Computed values

According to r²SCAN, WTaSe₃Te (P3m1, No. 156) has a computed band gap E_g of 0.00 eV.

At the PBE+D3(BJ) level, AlAuF₄ (Cmmm, No. 65) shows a computed band gap E_g of 0.59 eV.

According to LDA, γ′-tetracobalt nitride ([111] axis strained uniaxially by +1.6%) has a computed band gap E_g of 0.00 eV.

According to HSE06@PBE, Y₂GeSiO₇ (Cm, No. 8) ([001] axis strained uniaxially by -1.5%) has a computed band gap E_g of 6.28 eV.

At the PBE level, ordered CdSe₀.₇₅Te₀.₂₅ (P3m1, No. 156) ((0001) in-plane biaxial strain of +1.2%) (remark: doubtful: the gap is so narrow that the bands may be crossed or inverted) shows a computed band gap E_g of 0.11 eV.

At the PBEsol level, ordered LiTa₀.₅Nb₀.₅O₃ (R3, No. 146) (at 4 gigapascals) shows a computed band gap E_g of 3.62 eV.

At the PBEsol level, ordered Ba₀.₅Sr₀.₅ZrO₃ (Amm2, No. 38) ([010] axis strained uniaxially by +1.5%) shows a computed band gap E_g of 3.16 eV.

In the lab, Zn2MgO3 (alloy, P63mc) shows a band gap of 3.99 eV (film, optical transmission). According to HSE06@PBE, Zn₂MgO₃ (P3m1, No. 156) (at 16 gigapascals) has a computed band gap E_g of 3.35 eV.

According to LDA (VWN), CuPtNb₂ (P4/mmm, No. 123) (in the Zr₂PtCu lattice) has a computed band gap E_g of 0.00 eV.

At the GW (G0W0@PBE) level, Mg2SnSiN4 (I-4) shows a computed band gap E_g of 3.62 eV.

In the lab, PdSe (B34, P42/m) shows a band gap of 0.2 eV (polycrystal, thermal gap, n-type). At the r²SCAN level, PdSe (palladium(II) selenide) (Fm3̄m, No. 225) shows a computed band gap E_g of 0.00 eV.

According to HSE06@PBE, an ultrathin sheet of ordered AlTe₀.₂₅Se₀.₅S₀.₂₅ (both in-plane lattice constants changed by +6%) has a computed band gap E_g of 2.07 eV.